First-principles data

Ga2Zn2YSr [No. 164] by DFT-r2SCAN (remark: metallic, and in good metals electrons carry most of the heat) → electronic thermal conductivity κ_e at 300 K estimated using the Wiedemann-Franz law 23 W/(m·K), ratio of bulk to shear moduli (K/G) 1.36, longitudinal sound velocity v_L 4.52 km s⁻¹, S-wave velocity V_S 2.75 km s⁻¹, average sound velocity 3.04 km s⁻¹, Debye temperature T_D 322 K, minimum lattice thermal conductivity κ_min 0.70 W/(m·K)
PdBe5 [F-43m] by DFT-r2SCAN (remark: metallic, and in good metals electrons carry most of the heat) → electronic thermal conductivity κ_e at 300 K estimated using the Wiedemann-Franz law 31 W/(m·K), ratio of bulk to shear moduli (K/G) 1.07, longitudinal sound velocity v_L 8.51 km s⁻¹, S-wave velocity V_S 5.49 km s⁻¹, average sound velocity 6.03 km s⁻¹, Debye temperature T_D 866 K, minimum lattice thermal conductivity κ_min 2.5 W/(m·K)
GaZnCuSr [No. 160] by DFT-r2SCAN (remark: metallic, and in good metals electrons carry most of the heat) → electronic thermal conductivity κ_e at 300 K estimated using the Wiedemann-Franz law 26 W/(m·K), ratio of bulk to shear moduli (K/G) 2.12, longitudinal sound velocity v_L 4.03 km s⁻¹, S-wave velocity V_S 2.17 km s⁻¹, average sound velocity 2.42 km s⁻¹, Debye temperature T_D 258 K, minimum lattice thermal conductivity κ_min 0.60 W/(m·K)
RuLaSi [No. 129] by DFT-r2SCAN (remark: metallic, and in good metals electrons carry most of the heat) → electronic thermal conductivity κ_e at 300 K estimated using the Wiedemann-Franz law 14 W/(m·K), ratio of bulk to shear moduli (K/G) 1.71, longitudinal sound velocity v_L 4.25 km s⁻¹, S-wave velocity V_S 2.44 km s⁻¹, average sound velocity 2.71 km s⁻¹, Debye temperature T_D 290 K, minimum lattice thermal conductivity κ_min 0.65 W/(m·K)
PdMo2Ti3 [No. 123] by DFT-r2SCAN (remark: metallic, and in good metals electrons carry most of the heat) → electronic thermal conductivity κ_e at 300 K estimated using the Wiedemann-Franz law 18 W/(m·K), ratio of bulk to shear moduli (K/G) 5.63, longitudinal sound velocity v_L 5.27 km s⁻¹, S-wave velocity V_S 2.00 km s⁻¹, average sound velocity 2.27 km s⁻¹, Debye temperature T_D 270 K, minimum lattice thermal conductivity κ_min 0.82 W/(m·K)
Al3Cu2PtZr3 [No. 189] by DFT-r2SCAN (remark: metallic, and in good metals electrons carry most of the heat) → electronic thermal conductivity κ_e at 300 K estimated using the Wiedemann-Franz law 15 W/(m·K), ratio of bulk to shear moduli (K/G) 1.76, longitudinal sound velocity v_L 5.82 km s⁻¹, S-wave velocity V_S 3.31 km s⁻¹, average sound velocity 3.68 km s⁻¹, Debye temperature T_D 427 K, minimum lattice thermal conductivity κ_min 1.1 W/(m·K)
hcp Rh [P63/mmc] by DFT-r2SCAN (remark: metallic, and in good metals electrons carry most of the heat) → electronic thermal conductivity κ_e at 300 K estimated using the Wiedemann-Franz law 79 W/(m·K), ratio of bulk to shear moduli (K/G) 2.54, longitudinal sound velocity v_L 5.88 km s⁻¹, S-wave velocity V_S 2.99 km s⁻¹, average sound velocity 3.35 km s⁻¹, Debye temperature T_D 416 K, minimum lattice thermal conductivity κ_min 1.1 W/(m·K); vs experiment: Rh (Fm-3m): transverse speed of sound = 3470 m/s; Rh (fcc, Fm-3m): longitudinal speed of sound = 6190 m/s, or 6.19 km/s (293 K), Debye temperature = 480 K
Nb3B3C [Cmcm] by DFT-r2SCAN (remark: metallic, and in good metals electrons carry most of the heat) → electronic thermal conductivity κ_e at 300 K estimated using the Wiedemann-Franz law 25 W/(m·K), ratio of bulk to shear moduli (K/G) 1.42, longitudinal sound velocity v_L 8.72 km s⁻¹, S-wave velocity V_S 5.26 km s⁻¹, average sound velocity 5.81 km s⁻¹, Debye temperature T_D 791 K, minimum lattice thermal conductivity κ_min 2.2 W/(m·K)
La3CuAl3Ge2 [P-62m] by DFT-r2SCAN (remark: metallic, and in good metals electrons carry most of the heat) → electronic thermal conductivity κ_e at 300 K estimated using the Wiedemann-Franz law 6.2 W/(m·K), ratio of bulk to shear moduli (K/G) 2.61, longitudinal sound velocity v_L 4.33 km s⁻¹, S-wave velocity V_S 2.18 km s⁻¹, average sound velocity 2.45 km s⁻¹, Debye temperature T_D 258 K, minimum lattice thermal conductivity κ_min 0.60 W/(m·K)
AgCu4Y [No. 216] by DFT-r2SCAN (remark: metallic, and in good metals electrons carry most of the heat) → electronic thermal conductivity κ_e at 300 K estimated using the Wiedemann-Franz law 26 W/(m·K), ratio of bulk to shear moduli (K/G) 2.84, longitudinal sound velocity v_L 4.55 km s⁻¹, S-wave velocity V_S 2.23 km s⁻¹, average sound velocity 2.50 km s⁻¹, Debye temperature T_D 303 K, minimum lattice thermal conductivity κ_min 0.83 W/(m·K); vs experiment: Debye temperature = 294 K (calorimetric, relaxation calorimetry)
Cu4KSe3 [No. 123] by DFT-r2SCAN (remark: metallic, and in good metals electrons carry most of the heat) → electronic thermal conductivity κ_e at 300 K estimated using the Wiedemann-Franz law 9.0 W/(m·K), ratio of bulk to shear moduli (K/G) 2.80, longitudinal sound velocity v_L 3.45 km s⁻¹, S-wave velocity V_S 1.70 km s⁻¹, average sound velocity 1.90 km s⁻¹, Debye temperature T_D 211 K, minimum lattice thermal conductivity κ_min 0.53 W/(m·K); vs experiment: mean speed of sound = 1.755 km/s (polycrystal, ultrasonic measurement)
IrLaGe3 [No. 107] by DFT-r2SCAN (remark: metallic, and in good metals electrons carry most of the heat) → electronic thermal conductivity κ_e at 300 K estimated using the Wiedemann-Franz law 28 W/(m·K), ratio of bulk to shear moduli (K/G) 2.03, longitudinal sound velocity v_L 4.51 km s⁻¹, S-wave velocity V_S 2.46 km s⁻¹, average sound velocity 2.74 km s⁻¹, Debye temperature T_D 301 K, minimum lattice thermal conductivity κ_min 0.71 W/(m·K); vs experiment: Debye temperature = 303 K (tetragonal BaNiSn3-type, calorimetric, heat capacity)
ZrAuAl2 [P4/mmm] by DFT-r2SCAN (remark: metallic, and in good metals electrons carry most of the heat) → electronic thermal conductivity κ_e at 300 K estimated using the Wiedemann-Franz law 47 W/(m·K), ratio of bulk to shear moduli (K/G) 1.85, longitudinal sound velocity v_L 5.19 km s⁻¹, S-wave velocity V_S 2.91 km s⁻¹, average sound velocity 3.24 km s⁻¹, Debye temperature T_D 372 K, minimum lattice thermal conductivity κ_min 0.91 W/(m·K)
Ti2MgC [No. 194] by DFT-r2SCAN (remark: metallic, and in good metals electrons carry most of the heat) → electronic thermal conductivity κ_e at 300 K estimated using the Wiedemann-Franz law 37 W/(m·K), ratio of bulk to shear moduli (K/G) 2.35, longitudinal sound velocity v_L 6.75 km s⁻¹, S-wave velocity V_S 3.52 km s⁻¹, average sound velocity 3.94 km s⁻¹, Debye temperature T_D 470 K, minimum lattice thermal conductivity κ_min 1.2 W/(m·K)
Mg3AuGa3Ge2 [P-62m] by DFT-r2SCAN (remark: metallic, and in good metals electrons carry most of the heat) → electronic thermal conductivity κ_e at 300 K estimated using the Wiedemann-Franz law 30 W/(m·K), ratio of bulk to shear moduli (K/G) 2.47, longitudinal sound velocity v_L 4.23 km s⁻¹, S-wave velocity V_S 2.17 km s⁻¹, average sound velocity 2.43 km s⁻¹, Debye temperature T_D 275 K, minimum lattice thermal conductivity κ_min 0.69 W/(m·K)
HfSc2Se4 [No. 65] by DFT-r2SCAN (remark: metallic, and in good metals electrons carry most of the heat) → electronic thermal conductivity κ_e at 300 K estimated using the Wiedemann-Franz law 12 W/(m·K), ratio of bulk to shear moduli (K/G) 1.48, longitudinal sound velocity v_L 4.55 km s⁻¹, S-wave velocity V_S 2.71 km s⁻¹, average sound velocity 3.00 km s⁻¹, Debye temperature T_D 317 K, minimum lattice thermal conductivity κ_min 0.70 W/(m·K)
full-Heusler MnRu2Si by DFT-r2SCAN (remark: metallic, and in good metals electrons carry most of the heat) → electronic contribution to the thermal conductivity (WF law, PBEsol, 300 K) 21 W/(m·K), ratio of bulk to shear moduli (K/G) 1.79, longitudinal sound velocity v_L 6.95 km s⁻¹, S-wave velocity V_S 3.93 km s⁻¹, average sound velocity 4.38 km s⁻¹, Debye temperature T_D 558 K, minimum lattice thermal conductivity κ_min 1.5 W/(m·K)
monoclinic tungsten diphosphide by DFT-r2SCAN (remark: metallic, and in good metals electrons carry most of the heat) → electronic thermal conductivity κ_e at 300 K estimated using the Wiedemann-Franz law 15 W/(m·K), ratio of bulk to shear moduli (K/G) 1.59, longitudinal sound velocity v_L 6.30 km s⁻¹, S-wave velocity V_S 3.69 km s⁻¹, average sound velocity 4.09 km s⁻¹, Debye temperature T_D 497 K, minimum lattice thermal conductivity κ_min 1.3 W/(m·K); vs experiment: WP2 (orthorhombic Cmc2_1, Cmc21): Debye temperature = 564 K (single crystal, calorimetric, heat capacity)
NbTiP [No. 62] by DFT-r2SCAN (remark: metallic, and in good metals electrons carry most of the heat) → electronic thermal conductivity κ_e at 300 K estimated using the Wiedemann-Franz law 21 W/(m·K), ratio of bulk to shear moduli (K/G) 1.78, longitudinal sound velocity v_L 7.22 km s⁻¹, S-wave velocity V_S 4.09 km s⁻¹, average sound velocity 4.55 km s⁻¹, Debye temperature T_D 544 K, minimum lattice thermal conductivity κ_min 1.4 W/(m·K)
LiN [Immm] by DFT-r2SCAN (remark: metallic, and in good metals electrons carry most of the heat) → electronic thermal conductivity κ_e at 300 K estimated using the Wiedemann-Franz law 33 W/(m·K), ratio of bulk to shear moduli (K/G) 1.40, longitudinal sound velocity v_L 8.35 km s⁻¹, S-wave velocity V_S 5.05 km s⁻¹, average sound velocity 5.59 km s⁻¹, Debye temperature T_D 801 K, minimum lattice thermal conductivity κ_min 2.4 W/(m·K)
CdSr [No. 221] by DFT-r2SCAN (remark: metallic, and in good metals electrons carry most of the heat) → electronic thermal conductivity κ_e at 300 K estimated using the Wiedemann-Franz law 37 W/(m·K), ratio of bulk to shear moduli (K/G) 1.64, longitudinal sound velocity v_L 3.11 km s⁻¹, S-wave velocity V_S 1.80 km s⁻¹, average sound velocity 2.00 km s⁻¹, Debye temperature T_D 186 K, minimum lattice thermal conductivity κ_min 0.36 W/(m·K)
LiZnGe [P-6m2] by DFT-r2SCAN (remark: metallic, and in good metals electrons carry most of the heat) → electronic thermal conductivity κ_e at 300 K estimated using the Wiedemann-Franz law 40 W/(m·K), ratio of bulk to shear moduli (K/G) 1.53, longitudinal sound velocity v_L 4.71 km s⁻¹, S-wave velocity V_S 2.79 km s⁻¹, average sound velocity 3.09 km s⁻¹, Debye temperature T_D 364 K, minimum lattice thermal conductivity κ_min 0.90 W/(m·K)
BaAuInGe2 [I4mm] by DFT-r2SCAN (remark: metallic, and in good metals electrons carry most of the heat) → electronic thermal conductivity κ_e at 300 K estimated using the Wiedemann-Franz law 42 W/(m·K), ratio of bulk to shear moduli (K/G) 2.20, longitudinal sound velocity v_L 3.55 km s⁻¹, S-wave velocity V_S 1.89 km s⁻¹, average sound velocity 2.11 km s⁻¹, Debye temperature T_D 216 K, minimum lattice thermal conductivity κ_min 0.48 W/(m·K)
Mo3Ta4 [No. 166] by DFT-r2SCAN (remark: metallic, and in good metals electrons carry most of the heat) → electronic thermal conductivity κ_e at 300 K estimated using the Wiedemann-Franz law 68 W/(m·K), ratio of bulk to shear moduli (K/G) 3.30, longitudinal sound velocity v_L 4.79 km s⁻¹, S-wave velocity V_S 2.23 km s⁻¹, average sound velocity 2.51 km s⁻¹, Debye temperature T_D 291 K, minimum lattice thermal conductivity κ_min 0.78 W/(m·K)
LaPt2B [P6222] by DFT-r2SCAN (remark: metallic, and in good metals electrons carry most of the heat) → electronic thermal conductivity κ_e at 300 K estimated using the Wiedemann-Franz law 15 W/(m·K), ratio of bulk to shear moduli (K/G) 3.89, longitudinal sound velocity v_L 3.81 km s⁻¹, S-wave velocity V_S 1.67 km s⁻¹, average sound velocity 1.88 km s⁻¹, Debye temperature T_D 215 K, minimum lattice thermal conductivity κ_min 0.58 W/(m·K)
TiW3 [P4/mmm] by DFT-r2SCAN (remark: metallic, and in good metals electrons carry most of the heat) → electronic thermal conductivity κ_e at 300 K estimated using the Wiedemann-Franz law 77 W/(m·K), ratio of bulk to shear moduli (K/G) 3.47, longitudinal sound velocity v_L 4.79 km s⁻¹, S-wave velocity V_S 2.18 km s⁻¹, average sound velocity 2.46 km s⁻¹, Debye temperature T_D 292 K, minimum lattice thermal conductivity κ_min 0.81 W/(m·K)
Pd5CuAu2 [I4/mmm] by DFT-r2SCAN (remark: metallic, and in good metals electrons carry most of the heat) → electronic thermal conductivity κ_e at 300 K estimated using the Wiedemann-Franz law 130 W/(m·K), ratio of bulk to shear moduli (K/G) 3.38, longitudinal sound velocity v_L 4.26 km s⁻¹, S-wave velocity V_S 1.96 km s⁻¹, average sound velocity 2.21 km s⁻¹, Debye temperature T_D 266 K, minimum lattice thermal conductivity κ_min 0.74 W/(m·K)
Sn2CuBa [No. 63] by DFT-r2SCAN (remark: metallic, and in good metals electrons carry most of the heat) → electronic thermal conductivity κ_e at 300 K estimated using the Wiedemann-Franz law 23 W/(m·K), ratio of bulk to shear moduli (K/G) 1.70, longitudinal sound velocity v_L 3.68 km s⁻¹, S-wave velocity V_S 2.12 km s⁻¹, average sound velocity 2.35 km s⁻¹, Debye temperature T_D 232 K, minimum lattice thermal conductivity κ_min 0.48 W/(m·K)
Pt5MgAs [No. 123] by DFT-r2SCAN (remark: metallic, and in good metals electrons carry most of the heat) → electronic thermal conductivity κ_e at 300 K estimated using the Wiedemann-Franz law 48 W/(m·K), ratio of bulk to shear moduli (K/G) 2.59, longitudinal sound velocity v_L 4.37 km s⁻¹, S-wave velocity V_S 2.20 km s⁻¹, average sound velocity 2.47 km s⁻¹, Debye temperature T_D 293 K, minimum lattice thermal conductivity κ_min 0.77 W/(m·K)
ZnAg2Ca3 [No. 123] by DFT-r2SCAN (remark: metallic, and in good metals electrons carry most of the heat) → electronic thermal conductivity κ_e at 300 K estimated using the Wiedemann-Franz law 43 W/(m·K), ratio of bulk to shear moduli (K/G) 2.35, longitudinal sound velocity v_L 3.70 km s⁻¹, S-wave velocity V_S 1.93 km s⁻¹, average sound velocity 2.16 km s⁻¹, Debye temperature T_D 220 K, minimum lattice thermal conductivity κ_min 0.49 W/(m·K)
Ni6SiSb [No. 123] by DFT-r2SCAN (remark: metallic, and in good metals electrons carry most of the heat) → electronic contribution to the thermal conductivity (WF law, PBEsol, 300 K) 34 W/(m·K), ratio of bulk to shear moduli (K/G) 2.30, longitudinal sound velocity v_L 6.03 km s⁻¹, S-wave velocity V_S 3.17 km s⁻¹, average sound velocity 3.54 km s⁻¹, Debye temperature T_D 467 K, minimum lattice thermal conductivity κ_min 1.4 W/(m·K)
AuNiTaTi [No. 99] by DFT-r2SCAN (remark: metallic, and in good metals electrons carry most of the heat) → electronic thermal conductivity κ_e at 300 K estimated using the Wiedemann-Franz law 49 W/(m·K), ratio of bulk to shear moduli (K/G) 2.33, longitudinal sound velocity v_L 4.78 km s⁻¹, S-wave velocity V_S 2.50 km s⁻¹, average sound velocity 2.79 km s⁻¹, Debye temperature T_D 334 K, minimum lattice thermal conductivity κ_min 0.88 W/(m·K)